Computed values

Ca₄LaO(BO₃)₃ [Cm, No. 8]
functional: BEEF-vdW
a: 8.231 Å
cell length b: 16.290 Å
unit cell dimension c: 3.665 Å
lattice parameter β: 101.38 °
measured: a = 8.168, b = 16.081, c = 3.63 Å (X-ray diffraction, on the paper's own axes)

NaCl-type YS
functional: vdW-DF3-opt2
shear modulus of a randomly oriented polycrystal: 46.2 GPa
E (polycrystalline average): 121 GPa
isotropic Poisson's ratio: 0.305
single-crystal elastic constant C11: 255 GPa
single-crystal elastic constant C12: 26.8 GPa
single-crystal elastic constant C13: 26.8 GPa
measured: shear modulus 48.9 GPa (from the elastic constants, on a single crystal), Young's modulus 125.5 GPa (single crystal, isotropic average of ultrasonic single-crystal elastic constants), Poisson's ratio 0.284 (NaCl type, polycrystal), C11 250 GPa, C12 20 GPa

KIn(TeO3)2 [Pnma], on the r2SCAN structure
functional: B3LYP
calculated band gap: 4.55 eV

BaCuB2O5 [C2]
functional: r²SCAN+D4
net spin moment: 0.11 Bohr magnetons per atom

hübnerite (MnWO₄)
functional: r²SCAN+rVV10, under hydrostatic pressure
bulk modulus B: 144 GPa
measured: bulk modulus 131 GPa (single crystal, high-pressure single-crystal diffraction of Macavei and Schulz)

HoN (holmium nitride) [Fm3̄m, No. 225]
functional: B3LYP
remark: 4f levels left out
calculated minimum direct band gap: 1.88 eV
measured: HoN (Fm-3m): smallest direct gap 1.48 eV (film, optical spectroscopy)

Pb2MnO4 [P-421c]
functional: vdW-DF-cx
remark: in its own antiferromagnetic order
net spin moment: 0.00 Bohr magnetons per atom

thenardite-type Ag₂SO₄
functional: PBE+D3
a: 5.575 Å
cell length b: 11.142 Å
unit cell dimension c: 12.533 Å
measured: a = 5.796, b = 10.224, c = 12.667 Å (diffraction, on the paper's own axes)